Formula & Space group & Case & Method & Remark & Result & measured \\
\hline
NiPt3Si4 & No. 6 & - & GGA-PBE & - & DOS near EF (about ±0.2 eV) 0.287 states/eV per atom & - \\
AgCuAl3 & No. 156 & -2.4% biaxial strain parallel to (0001), zero out-of-plane strain & PET-OMat-S (machine-learned potential) & - & elastic strain energy 13.46 meV/atom; mean in-plane normal stress in the tension-positive convention -5.802 GPa & - \\
Li2ClF & No. 123 & under uniaxial strain of -1.5% in the [100] direction & HSE06@PBE & - & calculated lowest direct bandgap 7.843 eV & - \\
MgCd2ZnS4 & No. 156 & under biaxial strain of +1.5% in the (0001) plane & GGA-PBEsol & - & lattice strain Δd/d0 of the (0001) planes -1.205 % & - \\
Li2CdSnS4 & No. 31 & +3.6% biaxial strain parallel to (001), zero out-of-plane strain & PBE0@PBE & - & calculated band gap 3.47 eV & unstrained Li2CdSnS4 (Pmn21): optical gap = 3.26 eV (diffuse-reflectance spectroscopy) \\
Sr2BiAsO6 & No. 87 & - & GGA-PBE & - & E_form -1.89 eV per atom & - \\
Ag2CuSn & Pmn21 & -1.6% biaxial strain in the (100) plane & GGA-PBEsol & - & calculated band gap 0.00 eV & - \\
alpha-trisilicon tetranitride & - & under biaxial strain of -1% in the (0001) plane & PET-MAD-S 1.6 (machine-learned potential) & - & volume per atom 10.3 Å³ per atom & unstrained Si3N4 (P31c): volume = 10.49 Å³/atom (diffraction) \\
Al8Te2Se5S & No. 6 & under uniaxial strain of +3% in the [100] direction & PBE+D3(BJ) & - & distance from Se to its farthest first-shell neighbor 2.525 Å; average lateral strain -0.695 % & - \\
In4Te2SeS & No. 156 & under biaxial strain of -1.5% in the (0001) plane & PBE+D3(BJ) & - & calculated lowest direct bandgap 0.290 eV & - \\
AlB3N4 & No. 44 & pressure: 4 GPa & GFN1-xTB (tight binding) & - & volume per atom 9.6 Å³ per atom & - \\
ordered NaBr0.75Cl0.25 & No. 221 & pressure: 0.5 GPa & GGA-PBEsol & - & calculated lowest direct bandgap 4.312 eV & - \\
BaSrRu2O6 & No. 38 & under biaxial strain of +1.5% in the (100) plane & GGA-PBE & - & volume per atom 13.3 Å³ per atom & - \\
FeSb2S4 & No. 62 & pressure: 3 GPa & GGA-PBEsol & doubtful & unit-cell parameter a 10.81 Å; lattice constant b 3.572 Å; c-axis length 13.12 Å; D_calc 5.603 g/cm³; mean distance to the closest neighbouring atom 2.317 Å; smallest first-neighbour distance of iron 2.163 Å & FeSb2S4 (Pnma): a = 11.401, b = 3.758, c = 14.148 Å (diffraction, on the paper's own axes); FeSb2S4 (berthierite, Pnma) at ambient pressure: density = 4.64 g/cm³ \\
Co3Cu3Sn2 & Pmm2 & +1.2% uniaxial strain along [100] & GGA-PBEsol & - & DOS near EF (about ±0.2 eV) 0.944 states/eV per atom; spin polarization near the Fermi level -46.43 %; maximum site-projected spin moment 1.034 μB; elastic strain energy 1.098 meV/atom; uniaxial stress σ (positive in tension) 2.144 GPa & - \\
ordered W0.25Mo0.75N & No. 156 & P3m1-ordered, unlike-pair fraction 6% & r²SCAN & - & calculated band gap 0.00 eV & - \\
SbTaO4 & No. 65 & - & GGA-PBE & - & unit-cell parameter a 7.109 Å; lattice constant b 7.284 Å; c-axis length 3.208 Å; D_calc 7.330 g/cm³; mean distance to the closest neighbouring atom 2.046 Å & SbTaO4 (stibiotantalite, Pna21): density = 7.53 g/cm³ (calculated from X-ray cell) \\
NbMnSi2 & No. 31 & - & GGA-PBEsol & - & DOS near EF (about ±0.2 eV) 0.571 states/eV per atom; spin polarization near the Fermi level 0.86 %; maximum site-projected spin moment 1.218 μB & - \\
bismuth antimonate & No. 65 & - & GW (G₀W₀@PBE) & - & calculated band gap 1.70 eV & - \\
ordered AlP0.5Sb0.5 & No. 160 & +1% biaxial strain parallel to (0001), zero out-of-plane strain & HSE & - & calculated lowest direct bandgap 1.013 eV & - \\
Cd2MgS3 & No. 156 & under biaxial strain of +2.4% in the (0001) plane & LDA & - & calculated lowest direct bandgap 1.262 eV & - \\
InGaSeTe & P-6m2 & - & MACE-MPA-0+D3(BJ) (machine-learned potential) & - & volume per atom 29.6 Å³ per atom & - \\
Ba2ZrSnO6 & No. 123 & - & GGA-PBEsol & - & D_calc 6.682 g/cm³; mean distance to the closest neighbouring atom 2.244 Å; unit-cell parameter a 4.175 Å; c-axis length 8.279 Å; mean distance between the tin site and the 6 closest atoms 2.075 Å & - \\
thiospinel copper cobalt sulfide & - & pressure: 10 GPa & CHGNet 0.3.0 (machine-learned potential) & - & volume per atom 14.1 Å³ per atom & CuCo2S4 (Fd-3m) at ambient pressure: volume = 15.14 Å³/atom (diffraction) \\